First-principles data

Within DFT (LDA), Bi1 Br1 Ca4 Te2 in I4/mmm (under 2 GPa pressure) (remark: without LO-TO splitting) is found to have a top zone-centre optical mode of 204 cm^-1.
Hf1 Mn1 Ti4 in C2/m (biaxial ε∥ = -1.2%, (001) plane) was studied in DFT-r2SCAN (remark: without LO-TO splitting), where its top zone-centre optical mode equals 307 cm^-1.
Within MS-B86bl, Al1 Ga1 N2 Y6 in Fm-3m is found to have an electronic density of states near the Fermi level (within about 0.4 eV) of 0.386 states/eV per atom.
Au1 Ca2 P2 Pt1 in P-6m2 (biaxial ε∥ = +3%, (001) plane) was studied in DFT-r2SCAN, where its frequency of the lowest Γ-point optical mode (negative values denote imaginary frequencies) equals 45.70 cm^-1.
Within DFT (LDA), Ga1 H1 Te1 in P-1 is found to have an enthalpy of formation of -0.24 eV atom⁻¹.
Within DFT-r2SCAN, Mg1 Rh2 Y2 in Immm (under 3 GPa pressure) is found to have a mean atomic volume of 20.2 Å^3/atom.
La1 Li2 Te4 Y1 in P2/m was studied in DFT-PBEsol (remark: doubtful), where its average ε∞ equals 8.934 and its long-wavelength refractive index n∞ averaged over polarisation directions equals 2.989.
SiF4 (silicon(IV) fluoride) in I-43m (under 6 GPa pressure) was studied in HSE06+D3, where its mean atomic volume equals 12.0 Å^3/atom. Measurements on SiF4 (I-43m) at ambient pressure find a volume of 15.83 Å³/atom (diffraction).
CaAsN in P21/m was studied in DFT-PBEsol, where its mean atomic volume equals 18.0 Å^3/atom.
Within DFT-PBEsol, rock-salt lead monoselenide in Fm-3m (under 2 GPa pressure) is found to have a mean atomic volume of 27.4 Å^3/atom. In the lab, PbSe (Fm-3m) at ambient pressure shows a volume of 28.67 Å³/atom (298 K, diffraction).
Ge1 N4 Si1 Sn1 in Imma was studied in DFT-r2SCAN (remark: without LO-TO splitting), where its top zone-centre optical mode equals 842 cm^-1.
Sc2GaC MAX phase was studied in DFT-r2SCAN, where its mean atomic volume equals 17.3 Å^3/atom.